DFT results

Within DFT (PBEsol), SiO₂ (P6₃22, no. 182) (remark: without LO-TO splitting) is found to have a highest zone-center phonon frequency of 1242 cm-1. In experiments on SiO2 (P42/mnm), the highest zone-centre phonon is 966.2 cm⁻¹ (Raman).
HfZrAu2Al2 (Amm2) was studied in r2SCAN meta-GGA, where its volume equals 18.5 Å³/atom.
intermetallic PdAuSn₂ (P-3m1, no. 164) was studied in DFT (PBEsol), where its density of states within about 0.2 eV of the Fermi level equals 0.354 states/eV per atom, its Drude plasma energy (mean over directions) equals 6.895 eV, its Drude plasma energy (in the basal plane) equals 7.218 eV, its Drude plasma energy (along c) equals 6.200 eV, its resistivity times mean free path, ρλ (mean over directions) equals 11.29 10⁻¹⁶ Ω m² and its resistivity times mean free path, ρλ (in the basal plane) equals 10.69 10⁻¹⁶ Ω m².
Within HSE06 hybrid DFT, SrRu2GeAs (I4mm) (+2% biaxial strain in the (001) plane) is found to have a computed band gap of 0.00 eV.